DFT results

* CaNbO$_4$ (P$\bar{1}$, triclinic): DFT-HSE06 calculated smallest valence-to-conduction band separation at the same k-point 4.79 eV, calculated fundamental gap including spin–orbit effects 4.74 eV, density ρ 3.86 g cm⁻³, decomposition energy (negative if stable) 54 meV per atom
* BaAg2SnS4 (I222): DFT-HSE06 calculated smallest valence-to-conduction band separation at the same k-point 1.87 eV
* Na3LuF6 (R3): r²SCAN0 calculated smallest valence-to-conduction band separation at the same k-point 9.86 eV, density ρ 4.26 g cm⁻³, decomposition energy (negative if stable) 40 meV per atom
* ordered Mg$_{0.25}$Zn$_{0.75}$O (Cm, monoclinic): DFT-HSE06 calculated smallest valence-to-conduction band separation at the same k-point 3.08 eV; vs experiment: Mg0.25Zn0.75O (alloy, wurtzite, P63mc): band gap 3.8 eV (film, 300 K, optical absorption)
* Na$_4$Bi$_2$O$_5$ (P$\bar{1}$, triclinic): DFT-HSE06 calculated smallest valence-to-conduction band separation at the same k-point 3.36 eV, density ρ 5.58 g cm⁻³, decomposition energy (negative if stable) 13 meV per atom
* Ag2BeSnS4 (I-42m): DFT-HSE06 calculated smallest valence-to-conduction band separation at the same k-point 1.47 eV, calculated fundamental gap including spin–orbit effects 1.46 eV
* Mg2CdO3 (P-3m1): DFT-HSE06 calculated smallest valence-to-conduction band separation at the same k-point 3.83 eV
* Bi2Mg4O9 (P-3c1): DFT-HSE06 calculated smallest valence-to-conduction band separation at the same k-point 3.03 eV, calculated fundamental gap including spin–orbit effects 3.05 eV, density ρ 6.40 g cm⁻³, decomposition energy (negative if stable) 20 meV per atom
* SrSiO3 (Pm-3m): DFT-HSE06 calculated smallest valence-to-conduction band separation at the same k-point 5.53 eV, calculated fundamental gap including spin–orbit effects 4.84 eV, density ρ 5.59 g cm⁻³, decomposition energy (negative if stable) 310 meV per atom; vs experiment: SrSiO3 (monoclinic, C2/c): density 3.65 g/cm³